DFT results

- CaYLiS3 in C2/m: DSH calculated Eg^dir 3.322 eV
- Lu2RuNi3 in R-3m, ε_biax = -3.6% in the (10-10) plane, all other strains zero: hybrid DFT (HSE06) (remark: without LO-TO splitting) ω_max(Γ) 333 cm^-1
- CsVSSe2 in P-1: DFT-PBEsol compression modulus 18 GPa
- In3B2P4Sb in R3m: DFT (r2SCAN) E_f 0.07 eV per atom
- SnSiGe2 in Pm, -1% axial strain in the [010] direction: PBEsol+SOC electronic DOS in a window of about ±0.2 eV centered on the Fermi energy 0.044 states/eV per atom
- Au2HgSiS2Se2 in Fmm2: PET-MAD-S 1.6+D3(BJ) (machine-learned potential) (remark: without LO-TO splitting) ω_max(Γ) 459 cm^-1
- AlN in P42/mnm: PET-OMAD-S (machine-learned potential) compression modulus 183 GPa [experiment: AlN (P63mc): bulk modulus = 201 GPa]
- In4S2TeSe3 in P1: hybrid DFT (HSE06) calculated Eg 1.85 eV
- Al3N2P in Imm2, (001) biaxial strain, ε = -1.6%: hybrid DFT (HSE06) calculated Eg 0.30 eV
- CsLiI2 in P4/nmm, +3% uniaxial strain along [001], other dimensions held: PET-OMat-S (machine-learned potential) energy difference ΔE with respect to the unstrained lattice 2.166 meV per atom, uniaxial stress (+ tensile, − compressive) 0.491 GPa
- AgAu2Cu9 in P-3m1: MACE-MPA-0 (machine-learned potential) average volume per atom 13.6 Å3/atom
- SnGe5N8 in Pm: PET-OMAD-S+D3(BJ) (machine-learned potential) compression modulus 133 GPa
- SrCuZn2In in Imm2, with the lattice vectors of SrAgZn2In: DFT (r2SCAN) e-ph coupling constant 0.620, electron mean free path λ (300 K) 5.920 nm
- Sr6Si2N in Fm-3m: r²SCAN-L electronic DOS in a window of about ±0.2 eV centered on the Fermi energy 0.588 states/eV per atom
- GaTaO4 (gallium tantalate) in Cmmm, +1% axial strain in the [010] direction: hybrid DFT (HSE06) calculated Eg^dir 3.659 eV, energy difference ΔE with respect to the unstrained lattice 0.655 meV per atom, uniaxial stress (+ tensile, − compressive) 2.128 GPa
- AgAlS2 in P3m1, +3% biaxial strain in the (0001) plane, other dimensions held: PBEsol+D3(BJ) calculated Eg 1.55 eV [experiment: unstrained AgAlS2 (chalcopyrite, I-42d): band gap = 3.13 eV]
- Li3Tl in Fm-3m, at p = 3 GPa: DFT-PBEsol electronic DOS in a window of about ±0.2 eV centered on the Fermi energy 0.357 states/eV per atom, average Fermi velocity 8.987 10⁵ m/s
- CsLiSO4 (cesium lithium sulfate) in F-43m: vdW-DF2 electron effective mass 0.58 m₀
- MgZn5S2Se2Te2 in P1: PET-MAD-S 1.6 (machine-learned potential) E_f -0.88 eV per atom
- Sn5Se3Te2 in C2/m: DFT-PBEsol (remark: without LO-TO splitting) ω_max(Γ) 130 cm^-1
- W2SnS3Se3 in Cm, (001) biaxial strain, ε = -1.6%: r²SCAN50 calculated Eg 2.75 eV
- BaCdAsH in P4/nmm: hybrid DFT (HSE06) Debye temperature from elastic wave velocities 239.5 K
- Lu6NbO12 in R-3: DFT-PBEsol c33 295.4 GPa, c44 67.42 GPa, Poisson's ratio νH in the Hill approximation 0.316, polycrystalline longitudinal elastic wave velocity vl 5.344 km/s, transverse wave speed cT in a polycrystalline solid 2.771 km/s, Debye temperature from elastic wave velocities 397.2 K
- MgPtCuPb in F-43m: PBEsol+SOC average volume per atom 17.3 Å3/atom
- Ca2SiTe4 in I-42m: DD-RSH-CAM calculated Eg 2.79 eV
- alpha-AlF3 in R-3c: PET-MAD-S 1.6 (machine-learned potential) E_f -3.88 eV per atom [experiment: formation enthalpy = -1510 kJ/mol, or -3.913 eV/atom (298 K, Kubaschewski thermochemical tables)]
- Mo2Rh in Cmme: DFT-PBEsol average volume per atom 14.8 Å3/atom
- Mg2Pd3Sn in P-3m1: DFT (LDA) average volume per atom 15.8 Å3/atom
- Au6Sb3Te2Se in Cm: N12 electronic DOS in a window of about ±0.4 eV centered on the Fermi energy 0.423 states/eV per atom
- Co3Ag2Ni3 in P3m1: hybrid DFT (HSE06) average volume per atom 13.3 Å3/atom
- CdZn2S3 in I-4m2, +3% biaxial strain in the (001) plane, other dimensions held: hybrid DFT (HSE06) calculated Eg 2.59 eV
- Ti4Si3GeS4 in I-42m: DFT-PBEsol density ρ 4.507 g/cm³, ⟨dNN⟩ 2.496 angstrom, a-axis length 4.822 angstrom, length of lattice vector c 15.10 angstrom, average S-site bond length (4 nearest neighbors) 2.546 angstrom